First-principles data

Li2CaO [P4/nmm, no. 129] by r2SCAN => phonon-limited resistivity at 300 K along the best direction 16.48 μΩ cm, ratio of the highest to the lowest resistivity by direction 1173, phonon-limited resistivity at 77 K by Ziman's formula in r2SCAN 3.45 μΩ cm, rise of the phonon-limited resistivity with temperature at 300 K in r2SCAN 0.377 % per K, Drude lifetime of the electrons at 300 K in r2SCAN 13.0 fs, plasma energy in r2SCAN 3.90 eV
Mg4Zr3N7 [R3, no. 146] by r2SCAN => density 4.91 g/cm³, energy above competing phases 76 meV/atom, cohesive energy 5.52 eV/atom, states at Fermi level 0.44 per eV per atom
Zr2Zn [I4/mmm, no. 139], spin-orbit: if heavy by r2SCAN => logarithmic mean energy of the phonons that couple in r2SCAN, with any correction for spin-orbit coupling 11.5 meV, London penetration depth without defects in r2SCAN, with any correction for spin-orbit coupling 63 nm, coherence length without defects in r2SCAN, with any correction for spin-orbit coupling 91 nm, spread of the superconducting gap over the Fermi surface in r2SCAN, with any correction for spin-orbit coupling 32 %, product of λ and the phonons' mean square energy in r2SCAN, with any correction for spin-orbit coupling 158 meV²
TlGa3Al4I16 [P2], pH: 7 by a Pourbaix diagram (r²SCAN, with tabulated energies of ions and oxides) => driving force to decompose in water at pH 7 and 1.23 V 1.97 eV per atom, share of its atoms other than O and H that dissolve or leave as gas at pH 7 and 1.23 V 67 %, volume of the solids with oxygen that it turns into at pH 7 and 1.23 V, over its own 0.3
HfZrCu(110) surface [P4/nmm, no. 129] by r2SCAN => surface energy 2.0 J/m²
Al2BiAs [I-42d], carriers: holes, per-atom: 0.1 by r2SCAN => superconducting temperature with 0.1 holes per atom in r2SCAN 3.5 K, superconducting temperature by anisotropic theory with 0.1 holes per atom in r2SCAN 3.5 K, electron-phonon coupling λ with 0.1 holes per atom in r2SCAN 0.67, logarithmic mean energy of the phonons that couple with 0.1 holes per atom in r2SCAN 11.7 meV
Ag3Ge5P6 [I-43m, no. 217], gap: own, wavelength: 365, period: 100, width: 30, height: 150 by Meep, on r²SCAN with the gap of VASP's r²SCAN+rVV10 => wire-grid extinction ratio at 365 nm 55.0 dB, wire-grid transmittance at 365 nm 59 %
LaB3O6(10-10) surface [P63, no. 173] by r2SCAN => ionization potential 7.2 eV
Y4Cu2Cd3 [P2/m, no. 10] by r2SCAN => formation energy -0.3 eV per atom
TiNbO3N [C2/m, no. 12] by r²SCAN+U, of the electrons alone, at long wavelengths => refractive index 2.547, birefringence 0.303
Ta3Ru2 [R-3m] by r2SCAN => energy above competing phases 39 meV/atom, states at Fermi level 0.71 per eV per atom
Cd2GeSiP4 [I-4, no. 82] by Boltzmann equation in r²SCAN => share of the lattice thermal conductivity that is tunnelling between modes at 300 K by the Boltzmann equation in r2SCAN 0.43 %, ratio of the lattice thermal conductivity in r2SCAN at 300 K in the best direction to that in the worst 1.1, lattice thermal conductivity in r2SCAN at 300 K in the worst direction 12.36 W/(m K), mean width of the phonons, as a share of their frequency, in r2SCAN at 300 K 0.9 %, mean lattice thermal conductivity at 300 K by the Boltzmann equation in r2SCAN 13.00 W/(m K)
SrRh2Si2 [I4/mmm, no. 139] by r2SCAN => density 6.46 g/cm³, energy above competing phases -108 meV/atom, cohesive energy 5.39 eV/atom, states at Fermi level 0.26 per eV per atom
Sc(OCN)(OH)2 [Cc, no. 9] by HSE06 => calculated least direct gap 6.44 eV, density 1.98 g/cm³
CdSb2O4 [P42/mbc, no. 135], temperature: 900, bands: hse06, carriers: holes, doping: 19 by strained cells' levels (r²SCAN, without spin-orbit coupling) => holes' deformation potential 0.8 eV
Li2MgNb4O8(001) surface [P2/m, no. 10] by r2SCAN (remark: may be polar) => surface energy 1.9 J/m²